Simulation summary

| formula | space group | system | functional | volume [Å³/atom] | measured |
|---|---|---|---|---|---|
| Ti3MoAl4 | No. 5 | - | BEEF-vdW | 16.0 | - |
| w-aluminium nitride | - | - | PET-OMat-S+D3(BJ) (machine-learned potential) | 10.4 | volume 10.43 Å³/atom (diffraction) |
| Zr3Sc3Ru2Au4 | No. 139 | - | DFT (LDA) | 17.7 | - |
| TiPtRu2 | No. 123 | - | PET-OMat-S (machine-learned potential) | 14.5 | - |
| Lu2TaNbSe8 | No. 5 | - | PET-OMAD-S (machine-learned potential) | 23.2 | - |
| MgLaPd2Al | No. 119 | - | DFT (r2SCAN) | 20.6 | - |
| SrPbN2 | No. 122 | - | PET-OMat-S+D3(BJ) (machine-learned potential) | 18.4 | - |
| Pb3CdS4 | R-3m | - | DFT (PBEsol) | 24.1 | - |
| B2PAs | No. 122 | -4.5% [110] uniaxial strain | PET-MAD-S 1.6 (machine-learned potential) | 12.2 | - |
| Rb3BAs2 | No. 15 | - | DFT (LDA) | 31.7 | volume 34.62 Å³/atom (diffraction) |
| Cu3O | No. 162 | - | AM05 | 10.6 | - |
| Zr2InC | No. 160 | - | PET-OMAD-S (machine-learned potential) | 17.9 | - |